crystal, space group, system, observed, theory, remark, volume [Å³/atom]
W₃MoO₁₂, I4mm, under 2 GPa, -, PET-MAD-S 1.6 (machine-learned potential), -, 14
CdZnS₂, P-4m2, -, -, GGA-PBE, -, 23
TiWN₂, R-3m, under 8 GPa, -, GGA-PBEsol, -, 9
CoAg₂Cu, Pmm2, -3% (001) biaxial strain, -, GGA-PBEsol, -, 14
Al₂PBi, R-3m, -, -, LDA, -, 20
cubic perovskite calcium titanate, -, Pm-3m starting model, CaTiO3 (Pnma): volume = 11.18 Å³/atom (diffraction), SevenNet-l3i5 (machine-learned potential), -, 12
ZrMoN₂, R-3m, +0.75% (0001) biaxial strain, -, GGA-PBEsol, -, 11
PtCo3Ge2Si2, Pm, at 6 GPa, -, GGA-PBEsol, -, 12
Hf4Zr2NbN7, C2/m, -, -, GGA-PBE, -, 12
In₆SbAs₅, P3m1, under uniaxial strain of -3% in the [0001] direction, -, r²SCAN, -, 29
LaYB4C4, P4/m, -, -, MACE-MPA-0 (machine-learned potential), -, 11
ScTaP₂, P-3m1, -, -, GGA-PBEsol, -, 17
t-tellurium, -, -, volume = 33.77 Å³/atom (diffraction), GGA-PBE, -, 35
2H-ScCuO₂, P6₃/mmc, +2.4% (10-10) biaxial strain, "unstrained ScCuO2 (P63/mmc): volume = 12.77 Å³/atom (100 K, diffraction)", PET-OMat-S+D3(BJ) (machine-learned potential), -, 13
Hf₃W₃C₅, Cm, +1.5% (001) biaxial strain, -, GGA-PBEsol, -, 12
Rb₂PdAgF₆, Fm-3m, -, -, GGA-PBEsol, -, 16
FeSi-type cobalt monosilicide, -, under uniaxial strain of +2% in the [001] direction, -, GGA-PBE, -, 11
MgZnSSe, P3m1, +3% (0001) biaxial strain, -, GGA-PBE, -, 24
alpha-CsPbI3, Pm-3m, -, "CsPbI3 (Pnma): volume = 44.39 Å³/atom (293 K, diffraction)", GGA-PBEsol, -, 49
hafnium diselenide, P6₃/mmc, -, -, rVV10, -, 26
rock-salt CdS, Fm-3m, started as rocksalt, CdS (F-43m): volume = 24.81 Å³/atom (diffraction), GGA-PBEsol, -, 20
WMo5N6, C2/m, +1% uniaxial strain along [010], -, GGA-PBEsol, -, 10
lanthanum copper oxyselenide, P4/nmm, +2% (001) biaxial strain, unstrained LaCuOSe (P4/nmm): volume = 18.19 Å³/atom (diffraction), GGA-PBE, -, 19
ZnSnO2, Imma, -, -, optB88-vdW, -, 17
Mg4S3Te, Pm, +1.5% uniaxial strain along [010], -, r²SCAN, -, 25
AuGaSSe, Cm, -0.5% (001) biaxial strain, -, PBE+D3(BJ), -, 21
LiYPCl, R3m, +1.5% (0001) biaxial strain, -, PBE+D3(BJ), -, 22
rock-salt tin monoselenide, -, -, volume = 27.27 Å³/atom (diffraction), GGA-PBEsol, -, 26
Cr₂GeO₄F₂, Pnma, -, -, r²SCAN, not the ground state, 11
cadmium metasilicate, C2/m, -3% (100) biaxial strain, "unstrained CdSiO3 (P21/c): volume = 12.62 Å³/atom (293 K, diffraction)", GGA-PBE, -, 13
La2BiAlO6, P-6m2, -, -, SCAN, -, 16
α-tantalum, -, -, volume = 18.01 Å³/atom (diffraction), GGA-PBE, -, 18